First-principles data

We ran DFT-r2SCAN on I1 K1 O6 Rh1 in P312 and found that its sizes of spin moments (with spin-orbit coupling, Rh) is 0.49 μB and its net spin moment (with spin-orbit coupling) is 1.00 μB per formula unit.

When Al1 Cu6 Sn1 in P-6m2 is calculated with DFT-r2SCAN, the resistivity times mean free path along worst axis is 9.03 ×10⁻¹⁶ Ω m².

When Rb2 Se3 Ti1 in P-1 is calculated with r2SCAN+rVV10, the electron mass (at 2° from a) is 3.4 m_e and the electron mass (at 3° from [01−1]) is 44 m_e.

When Nb2 Ni1 Ru1 Sn2 in I-42d is calculated with DFT-r2SCAN, the hole mass (in the ab plane) is 0.47 m_e and the hole mass (along c) is 0.80 m_e.

We ran r2SCAN + SOC on Ba4 In2 S5 Se2 in P4/mbm and found that its r2SCAN gap with the coupling is 2.64 eV.

We ran r2SCAN+rVV10 on RbTlBr4 in Pnna and found that its field gradient Vzz (Rb) is -1.05 ×10²¹ V/m², its field gradient's asymmetry (Rb) is 0.58, its quadrupole coupling size (Rb) is 3.40 MHz, its highest NQR line (Rb) is 1.79 MHz, its field gradient Vzz (Tl) is -7.29 ×10²¹ V/m² and its field gradient's asymmetry (Tl) is 0.99.

We ran DFT-r2SCAN on Hg1 Np1 O6 Pb2 in R3 and found that its sizes of spin moments (with spin-orbit coupling, Np) is 0.96 μB.

We ran DFT-r2SCAN on Y2Ir5InSi2 in P4/mbm and found that its volume is 16.8 Å³ per atom.

We ran DFT-r2SCAN on Ga1 Pt2 Ti1 in Pmmn and found that its wavelength (dip in reflectance) is 530 nm and its reflectance (dip in reflectance) is 48 %.

We ran DFT-r2SCAN on C1 Si1 in P4_2/mnm and found that its volume is 10.8 Å³ per atom. Measurements on C1 Si1 (R3m) find a volume of 10.35 Å³/atom (diffraction).

When Zr3Fe8Al in P3m1 is calculated with DFT-r2SCAN, the field gradient Vzz (Al) is -0.17 ×10²¹ V/m², the field gradient's asymmetry (Al) is 0.00, the quadrupole coupling size (Al) is 0.611 MHz and the highest NQR line (Al) is 0.183 MHz.

We ran DFT-r2SCAN on K2Li(NH2)3 in P42/m and found that its hole mass (in the ab plane) is 20 m_e and its hole mass (along c) is 14 m_e.

When Ba2LaPuO6 in P21/c is calculated with DFT-r2SCAN, the sizes of spin moments (with spin-orbit coupling, Pu) is 2.57 μB.

We ran r2SCAN + SOC on Cd1 Ge1 O8 P2 in C2/m and found that its valence spin splitting is 0.00 meV, its valence spin splitting coefficient α is 0.00 eV Å, its conduction spin splitting is 0.00 meV and its conduction spin splitting coefficient α is 0.00 eV Å.

When YScSe3 in Imm2 is calculated with r2SCAN+rVV10 shifted to the HSE06 gap, the refractive index at 589 nm (along a) is 3.13, the refractive index at 589 nm (along b) is 2.98 and the refractive index at 589 nm (along c) is 2.98.

When CrRuRhGe in F-43m is calculated with DFT-r2SCAN, the calculated band gap is 0.00 eV.

When LaRhSi2 in Cmcm is calculated with DFT-r2SCAN, the elastic constant (C44) is 61.1 GPa, the elastic constant (C55) is 34.1 GPa and the elastic constant (C66) is 61.4 GPa.

When Ba1 Cr1 Cu1 Te3 in Cmcm is calculated with r2SCAN+rVV10, the magnetic moment is 0.51 μB per atom.

We ran DFT-HSE06 on AgCrIO6 in P-31c and found that its calculated gap of one spin is 3.16 eV.

When perovskite LaTmO3 is calculated with r2SCAN shifted to the HSE06 gap (remark: 4f levels left out), the onset of direct absorption at 1 per μm is 6.53 eV, the calculated onset above band gap is 0.07 eV, the onset of direct absorption at 10 per μm is 6.74 eV, the direct absorption at 589 nm is 0.00 per μm and the efficiency of an ideal solar cell 0.5 μm thick by direct absorption is 0.0 %.

We ran DFT-r2SCAN on Mn3 Pt1 in P-4m2 and found that its reflectance (450 nm) is 51 %, its reflectance (550 nm) is 49 %, its reflectance (633 nm) is 48 % and its reflectance (650 nm) is 50 %.

We ran DFT-r2SCAN on Ce3 Pb2 Pd1 Pt2 Tl1 in Amm2 and found that its field gradient Vzz (Pd) is 2.95 ×10²¹ V/m², its field gradient's asymmetry (Pd) is 0.97, its quadrupole coupling size (Pd) is 47.1 MHz, its highest NQR line (Pd) is 12.5 MHz, its field gradient Vzz (Tl) is 9.74 ×10²¹ V/m² and its field gradient's asymmetry (Tl) is 0.17.

When Gd1 Li1 Pb1 Se3 in C2/m is calculated with r2SCAN+rVV10, the formation energy is -1.46 eV per atom.

When Bi1 Cs1 Sn1 in P6_3mc is calculated with r2SCAN+rVV10 shifted to the HSE06 gap, the calculated onset above band gap is 0.09 eV, the onset of direct absorption at 10 per μm is 1.39 eV, the direct absorption at 589 nm is 28 per μm and the efficiency of an ideal solar cell 0.5 μm thick by direct absorption is 2.3 %.